First-principles data

## Pb2SnS2Se (P3m1)
GGA-PBEsol results
formation energy from the elements: -0.5 eV atom⁻¹

## MgIn2SnO6 (P-3m1)
PET-OMat-S+D3(BJ) (machine-learned potential) results
lowest q = 0 optical phonon frequency ν_opt (minus sign if imaginary): 52.11 1/cm

## NbCoNiAl (F-43m)
GGA-PBEsol results
remark: without LO-TO splitting
maximum zone-center phonon frequency (no LO-TO splitting): 312 1/cm

## Pb3Sn2SeTe4 (I4mm)
r²SCAN results
lowest q = 0 optical phonon frequency ν_opt (minus sign if imaginary): -41.52 1/cm

## Cs2NaInI4 (P2/m)
PET-OMat-S+D3(BJ) (machine-learned potential) results
cell volume per atom: 46 Å³ per atom

## SrZnCdF6 (P312)
r²SCAN results
static dielectric constant κ: 8

## Cs2PoI6 (I4/m), +4.5% biaxial strain in the (001) plane
r²SCAN results
cell volume per atom: 50 Å³ per atom
observed: unstrained Cs2PoI6 (Fm-3m): volume 45.52 Å³/atom (diffraction)

## B2NP (I-42d)
GGA-PBEsol results
bulk modulus: 243 GPa

## CuAu-ordered CuInS2 (P-4m2)
PET-MAD-S 1.6+D3(BJ) (machine-learned potential) results
remark: without LO-TO splitting
maximum zone-center phonon frequency (no LO-TO splitting): 312 1/cm
observed: CuInS2 (I-42d): highest zone-centre phonon 328 cm⁻¹ (infrared spectroscopy)

## Hf4C2SbP (P-6m2)
HSE results
remark: without LO-TO splitting
maximum zone-center phonon frequency (no LO-TO splitting): 555 1/cm

## aluminum antimonide (F-43m), +2.25% [110]/[001] shear strain
evGW0@r2SCAN results
calculated band-gap energy: 1.9 eV
observed: unstrained AlSb (zincblende, F-43m): band gap 1.62 eV

## LuMoO4I (C2/m)
B3LYP results
remark: without LO-TO splitting
maximum zone-center phonon frequency (no LO-TO splitting): 954 1/cm

## Hf3VO8 (Immm)
HSE results
magnetic moment per atom: 0.1 μ_B/atom

## strontium nitride fluoride (R-3m)
LDA results
remark: doubtful
conduction-band effective mass: 0.56 mₑ

## rutile osmium dioxide
r²SCAN results
lattice parameter along the a axis: 4.466 angstrom
cell parameter along the c axis: 3.193 angstrom
mass per unit volume: 11.59 g/cm³
average nearest-neighbour interatomic distance: 1.946 angstrom
minimum first-shell distance around Os: 1.946 angstrom
maximum first-shell Os–neighbour separation r_max: 2.005 angstrom
observed: a = 4.51, c = 3.19 Å (tetragonal), density 11.37 g/cm³ (single crystal)

## SrPbSe2 (P4/mmm)
RPA@r2SCAN results
formation energy from the elements: -1.5 eV atom⁻¹

## GaSiO3 (P-31m)
r2SCAN+D3(BJ)-ATM results
static dielectric constant κ: 8

## Sr2RuCdO6 (C2/m)
r²SCAN results
formation energy from the elements: -2.0 eV atom⁻¹

## Hf5Se (C2/m)
LDA results
remark: doubtful: it includes the strain energy of another functional's geometry
formation energy from the elements: -0.2 eV atom⁻¹

## TaIrNi (P63/mmc)
PET-OMat-S (machine-learned potential) results
cell volume per atom: 14 Å³ per atom

## Cu5ZnAl2 (Cmmm), lattice parameters set to Ni5ZnAl2 values
HSE results
calculated band-gap energy: 0.0 eV

## YLuCo4Ge4 (Cmmm)
PET-OMat-S (machine-learned potential) results
cell volume per atom: 16 Å³ per atom

## ordered Sc0.5In0.5N (C2/m)
WC results
remark: doubtful: it includes the strain energy of another functional's geometry
formation energy from the elements: -1.2 eV atom⁻¹

## ZrTiAg (P4/mmm)
r2SCAN-L results
density of electronic states g(E) within roughly 0.2 eV on either side of the Fermi level: 0.649 states/eV per atom

## TiPd2Sb (P4/mmm)
r2SCAN+SOC results
cell volume per atom: 17 Å³ per atom

## ordered CdS0.2Te0.8 (I-4), +1.12% [001]/[110] shear strain
PET-OMat-S (machine-learned potential) results
lowest q = 0 optical phonon frequency ν_opt (minus sign if imaginary): 40.55 1/cm

## Fe6BSi2 (P-62m)
r2SCAN+rVV10 results
magnetic moment per atom: 1.5 μ_B/atom

## V4NbC4 (I4/m)
revTPSS results
remark: doubtful: it includes the strain energy of another functional's geometry
formation energy from the elements: -0.6 eV atom⁻¹

## LuWN3 (Ama2)
GGA-PBEsol results
formation energy from the elements: -1.0 eV atom⁻¹

## Ga3AlN4 (R-3m), on the lattice of Sc3AlN4
GGA-PBEsol results
calculated direct band gap: 0.675 eV
observed: Ga3AlN4 (alloy, P63mc): band gap 3.95 eV (film, 106 nm, 300 K, spectroscopic ellipsometry)

## Al2STe2 (Imm2)
HISS results
lowest q = 0 optical phonon frequency ν_opt (minus sign if imaginary): 80.10 1/cm

## ZrRuAg2 (P4/mmm)
OFR2 results
density of electronic states g(E) within roughly 0.2 eV on either side of the Fermi level: 0.150 states/eV per atom